First-principles data

At the rev-vdW-DF2 level, NaCd2GaSe2S2 (Fmm2, #42) shows an energy of formation of -0.79 eV per atom.

According to DFT (PBEsol), GeSiC (P3m1, #156) has a volume of 13.8 Å³ per atom.

At the DFT (PBEsol) level, InGeSb (Cm, #8) (on the lattice of InGeBi) shows a lowest optical phonon at the zone centre (negative if imaginary) of 36.94 cm⁻¹.

According to DFT (PBEsol), Li2CaMgBr6 (R3, #146) has a static permittivity of 8.9.

At the DFT (PBEsol) level, V3Co6ZnGa2 (Immm, #71) shows a calculated band gap of 0.00 eV.

At the mBJ level, TlAuI2 (C2/m, #12) (-0.5% uniaxial strain along [001]) shows a calculated band gap of 2.39 eV.

According to DFT (r2SCAN), NaCoF6 (R-3) (on the lattice of NaIrF6) (remark: without LO-TO splitting) has a top optical phonon of 901 cm⁻¹.

At the hybrid DFT (HSE06) level, platinum digermanide (Pnnm, #58) shows a density of states within about 0.4 eV of the Fermi level of 0.290 states/eV per atom.

According to DFT (PBEsol), IrCuZn4Si2 (P-6m2, #187) has a density of 8.397 g/cm³, a mean distance to the nearest neighbour of 2.464 Å, a lattice constant a of 4.073 Å, a lattice constant c of 7.893 Å and a mean distance from the Cu site to its 11 nearest neighbours of 2.582 Å.

At the DFT (PBEsol) level, Na2MoOBr5 (I4mm) (remark: not the ground state; without LO-TO splitting) shows a top optical phonon of 969 cm⁻¹.

At the rVV10 level, HfVI6 (P-31m, #162) (remark: not the ground state) shows a volume of 37.1 Å³ per atom.

In the lab, unstrained PbTiO3 (P4mm) shows a volume of 12.63 Å³/atom (diffraction). According to PET-OMAD-S (machine-learned potential), tetragonal PTO (-1% uniaxial strain along [100]) has a volume of 12.7 Å³ per atom.